DFT results

compound	symmetry	system	observed	method	average volume per atom [Å³/atom]
Hg$_2$SeCl$_2$	I$\bar{4}$m2, tetragonal	-	-	r²SCAN+rVV10	27.6
ThRhSi	P$\bar{6}$m2, hexagonal	-	-	r2SCAN	20.5
LiY2Zn2	P4/mbm	-	-	r2SCAN	23.2
Li$_7$Pd$_4$Ga$_5$	P$\bar{4}$3m, cubic	-	-	r2SCAN	14.0
SrCaZnBiAs	Cmc2$_1$, orthorhombic	-	-	HSE06	28.6
LiCo$_2$O$_4$H	P$\bar{3}$m1, trigonal	-	-	r2SCAN	7.8
RbTaCl6	C2/c	-	-	r²SCAN+rVV10	26.7
Tl$_2$IBr	P6$_3$/mmc, hexagonal	-	-	r2SCAN	40.4
Th$_3$PbC	Pm$\bar{3}$m, cubic	-	-	PBEsol	25.5
PbNb$_2$CCl$_2$	P$\bar{3}$m1, trigonal	-	-	r²SCAN+rVV10	19.6
PtAu$_2$Te$_6$	P$\bar{3}$1m, trigonal	-	-	r²SCAN+rVV10	25.5
Mg$_3$Tl	Fm$\bar{3}$m, cubic	-	-	PBEsol	22.8
Ca$_3$Cu$_8$Sn$_4$	P6$_3$mc, hexagonal	-	-	r2SCAN	18.3
Pb$_3$AsSe$_2$	P$\bar{3}$m1, trigonal	-	-	r2SCAN	28.3
lead titanium oxide	Imma, orthorhombic	treated as non-magnetic	PbTiO3 (P4mm): volume = 12.63 Å³/atom (diffraction)	r2SCAN	12.2
LiPt$_3$Hg$_2$H	P4/mmm, tetragonal	-	-	r2SCAN	14.3
Cs$_2$ZnSiTe$_4$	C2, monoclinic	-	-	r2SCAN	41.2
MgPd$_2$Sn$_2$	P3m1, trigonal	-	-	r2SCAN	19.7
RbBr$_2$	C2/m, monoclinic	-	-	r²SCAN+rVV10	35.0
CClOF$_3$	Cm, monoclinic	-	-	rev-vdW-DF2	18.6
Ca$_2$MgP$_2$	Cmc2$_1$, orthorhombic	-	-	r2SCAN	23.6
MgNi2Be2	I4/mmm	-	-	r2SCAN	11.6
Li$_2$MgH$_4$	Pbam, orthorhombic	-	-	r²SCAN+rVV10	9.3
Hf$_4$GaAlC$_2$	P$\bar{6}$m2, hexagonal	-	-	r2SCAN	16.4